Computed values

WC gives MgScNS [#123] a hole mass (harmonic mean over directions) of 0.325 m_e. N12 gives ScPt₂Zn₃ [#191] (remark: without LO-TO splitting) a highest zone-center phonon frequency of 296 cm⁻¹. PET-OMat-S (machine-learned potential) predicts that YSH [P-6m2] (+1.6% biaxial strain in the (11-20) plane, other dimensions held) has an energy relative to the unstrained cell of 4.932 meV/atom and a mean in-plane stress, positive in tension of 3.156 GPa. GGA-PBEsol predicts that InTeS [#63] (at a pressure of 3 GPa) (remark: doubtful: the k-mesh, or the interpolation on it, may be too coarse) has a lattice constant a of 3.833 Å, a lattice constant b of 13.38 Å, a lattice constant c of 5.646 Å, a mean distance to the nearest neighbour of 2.651 Å, a shortest distance from Te to its first shell of neighbours of 2.837 Å and a longest distance from Te to its first shell of neighbours of 2.947 Å. DFT-LDA predicts that PbNb2O6 [C2/m] has a volume of 14.3 Å³ per atom. Experiment gives PbNb2O6 (R3m) a volume of 13.62 Å³/atom (diffraction). HSE gives FrCs₄HBr₄ [#87] (+3% uniaxial strain parallel to [100]) (remark: without LO-TO splitting) a highest zone-center phonon frequency of 378 cm⁻¹. r²SCAN predicts that BaSnZnSb₂ [#36] (at a pressure of 3 GPa) has a longest distance from Sn to its first shell of neighbours of 2.977 Å and a change in volume of -7.225 %. r²SCAN predicts that ZrPtGa [#194] (+1.5% uniaxial strain parallel to [11-20]) (remark: without LO-TO splitting) has a highest zone-center phonon frequency of 256 cm⁻¹. HSE gives CsRb₂NbSe₃Te [#8] (+3% strain along [010], no Poisson relaxation) a calculated band gap of 2.62 eV. r²SCAN gives BaSr₅SSe₃Te₂ [#8] (-0.8% uniaxial strain parallel to [100]) a volume of 33.3 Å³ per atom. DFT-LDA gives NbPt [#123] an elastic constant C13 of 200.4 GPa, an elastic constant C33 of 450.6 GPa, an elastic constant C44 of 172.5 GPa, a Poisson's ratio (Hill average) of 0.292, a longitudinal speed of sound in a polycrystal of 5.418 km/s and a transverse speed of sound in a polycrystal of 2.934 km/s. PBEsol+SOC gives PtNi₃O₆ [#146] a net magnetic moment of 0.00 μB per atom. MS-B86bl gives Sn₂Si₃C₃ [#6] (keeping the Ge₂Si₃C₃ lattice) a density of states within about 0.2 eV of the Fermi level of 0.200 states/eV per atom. GGA-PBEsol predicts that KSrAs [#216] has a static dielectric constant of 9.9. r²SCAN predicts that LaTiAs₂ [#166] has a resistivity times mean free path, ρλ (in the basal plane) of 18.08 10⁻¹⁶ Ω m² and a resistivity times mean free path, ρλ (along c) of 14.76 10⁻¹⁶ Ω m². PET-OMat-S (machine-learned potential) predicts that TiAgZnAl [#47] has a lowest optical phonon at the zone centre (negative if imaginary) of 97.42 cm⁻¹. GGA-PBEsol predicts that Al₂O₃ [#160] (keeping the Ga₂O₃ lattice) has a calculated band gap of 3.02 eV. In the lab, unstrained Al2O3 (phase not stated) shows a band gap of 8.7 eV. GGA-PBEsol gives Mg₂PdGa₃ [#25] (remark: without LO-TO splitting) a highest zone-center phonon frequency of 251 cm⁻¹. HISS gives Mg5Y3 [I4/mmm] a density of states within about 0.2 eV of the Fermi level of 0.475 states/eV per atom. PBEsol on HSE06 bands+SOC gives ordered Si₀.₅Ge₀.₅ [#166] (+0.75% isotropic strain within the (0001) plane) (remark: doubtful) a hole mobility at 300 K (mean over directions) of 1922 cm²/(V s), a hole mobility at 300 K (in the strained plane, on average) of 2414 cm²/(V s) and a hole mobility at 300 K (normal to the strained plane) of 937.3 cm²/(V s). r²SCAN predicts that Al₄PAsSb₂ [#38] has a hole mass (harmonic mean over directions) of 0.243 m_e. HSE gives KNa₃N₄Cl₂ [#8] a formation energy of -0.67 eV per atom. GGA-PBEsol predicts that GaIn₂AlN₄ [#82] (remark: without LO-TO splitting) has a highest zone-center phonon frequency of 669 cm⁻¹. GGA-PBEsol gives Zn₃Si [#65] a density of states within about 0.2 eV of the Fermi level of 0.275 states/eV per atom, a mean Fermi velocity of 13.30 10⁵ m/s, a shear modulus (Hill average) of 19.14 GPa, a Young's modulus (Hill average) of 53.64 GPa, a Drude plasma energy (mean over directions) of 11.18 eV and a resistivity times mean free path, ρλ (mean over directions) of 6.202 10⁻¹⁶ Ω m². DFT-LDA predicts that CaO has a calculated band gap of 3.52 eV. Measurements on it find a band gap of 7.0 eV (NaCl type, approximate value). HSE predicts that Au₂GeSb [#160] has a volume of 21.8 Å³ per atom. DFT-LDA predicts that ZnCd₂STe₂ [#119] has a calculated band gap of 0.58 eV. PBEsol+DMFT predicts that RuIr₃ [#65] has a largest lasting moment of a d shell in the paramagnet of 0.142 μB, a largest instantaneous moment of a d shell of 1.576 μB and a mass enhancement of the quasiparticles of 1.071. DFT-LDA predicts that CuSnO₂ [#194] (remark: doubtful) has a volume of 12.5 Å³ per atom. HSE predicts that Ga₄AlP₂As₃ [#160] has a calculated band gap of 1.89 eV. GGA-PBEsol gives W₂Mo₄C₅Si [#156] a formation energy of -0.18 eV per atom. r²SCAN gives ZrWNb₂ [#225] (keeping the ZrWMo₂ lattice) a mean distance to the nearest neighbour of 2.796 Å and a mean distance from the Nb site to its 8 nearest neighbours of 2.796 Å.